Simulation summary

Co2SbTe (space group P-6m2)
functional: r2SCAN+rVV10
maximum on-site magnetic moment: 1.48 μB
saturation magnetisation μ_0M_s: 0.43 T
abs((N_↑ − N_↓)/(N_↑ + N_↓)) at EF: 47 %
E(lowest non-FM order) − E(FM): 24 meV per magnetic atom

ZrWO4 (space group I41/amd)
functional: r2SCAN+U
maximum on-site magnetic moment: 1.13 μB
saturation magnetisation μ_0M_s: 0.37 T
E(lowest non-FM order) − E(FM): 2 meV per magnetic atom

Fe6CoAl (space group R-3m)
functional: r2SCAN
maximum on-site magnetic moment: 2.83 μB
saturation magnetisation μ_0M_s: 2.11 T
abs((N_↑ − N_↓)/(N_↑ + N_↓)) at EF: 34 %
E(lowest non-FM order) − E(FM): 163 meV per magnetic atom

La3AgSn3 (space group Cmcm)
functional: r2SCAN
remark: the magnetic order is undecided
maximum on-site magnetic moment: 0.12 μB
saturation magnetisation μ_0M_s: 0.06 T

EuRhIn (space group Pnma)
functional: r2SCAN
maximum on-site magnetic moment: 6.75 μB
saturation magnetisation μ_0M_s: 1.20 T
abs((N_↑ − N_↓)/(N_↑ + N_↓)) at EF: 42 %
E(lowest non-FM order) − E(FM): 7 meV per magnetic atom
experiment: saturation moment per atom 2.233 μB (4 K, magnetisation at 5.5 T)

ZrOsAl (space group Amm2)
functional: r2SCAN
remark: the magnetic order is undecided
maximum on-site magnetic moment: 0.52 μB
saturation magnetisation μ_0M_s: 0.09 T
abs((N_↑ − N_↓)/(N_↑ + N_↓)) at EF: 2 %
E(lowest non-FM order) − E(FM): 0.0 meV per magnetic atom

CaRuO4 (space group Pbcn)
functional: r2SCAN
maximum on-site magnetic moment: 0.85 μB
saturation magnetisation μ_0M_s: 0.00 T
E(lowest non-FM order) − E(FM): -21 meV per magnetic atom

SnIrO4 (space group P2_1/c)
functional: r2SCAN
maximum on-site magnetic moment: 0.34 μB
saturation magnetisation μ_0M_s: 0.00 T
E(lowest non-FM order) − E(FM): -26 meV per magnetic atom

Ba3FeN3 (space group P6_3/m)
functional: r2SCAN
maximum on-site magnetic moment: 1.57 μB
saturation magnetisation μ_0M_s: 0.00 T
E(lowest non-FM order) − E(FM): -53 meV per magnetic atom

YbAgS2 (space group I4_1/amd)
functional: r2SCAN+rVV10
remark: the magnetic order is undecided
maximum on-site magnetic moment: 0.60 μB
saturation magnetisation μ_0M_s: 0.00 T

Fe7Ni (space group Im-3m)
functional: r2SCAN
maximum on-site magnetic moment: 2.88 μB
saturation magnetisation μ_0M_s: 2.48 T
abs((N_↑ − N_↓)/(N_↑ + N_↓)) at EF: 14 %
E(lowest non-FM order) − E(FM): 169 meV per magnetic atom

AgIn8As7S32 (space group P1)
functional: r2SCAN+rVV10
remark: the magnetic order is undecided
maximum on-site magnetic moment: 0.44 μB
saturation magnetisation μ_0M_s: 0.02 T
E(lowest non-FM order) − E(FM): 0.0 meV per magnetic atom

Mg3V4(PO4)6 (space group P-1)
functional: r2SCAN+U
maximum on-site magnetic moment: 1.51 μB
saturation magnetisation μ_0M_s: 0.00 T
E(lowest non-FM order) − E(FM): -10 meV per magnetic atom

Mn16AuCr7O32 (space group P-1)
functional: HSE06
remark: the magnetic order is undecided
maximum on-site magnetic moment: 4.06 μB
saturation magnetisation μ_0M_s: 0.06 T
E(lowest non-FM order) − E(FM): -43.3 meV per magnetic atom

AuSn7Ge16O48 (space group C2)
functional: r2SCAN
remark: the magnetic order is undecided
maximum on-site magnetic moment: 0.36 μB
saturation magnetisation μ_0M_s: 0.01 T
E(lowest non-FM order) − E(FM): 0.0 meV per magnetic atom

Ba7CrNb4V4O24 (space group C2)
functional: HSE06
maximum on-site magnetic moment: 3.04 μB
saturation magnetisation μ_0M_s: 0.00 T
E(lowest non-FM order) − E(FM): -23 meV per magnetic atom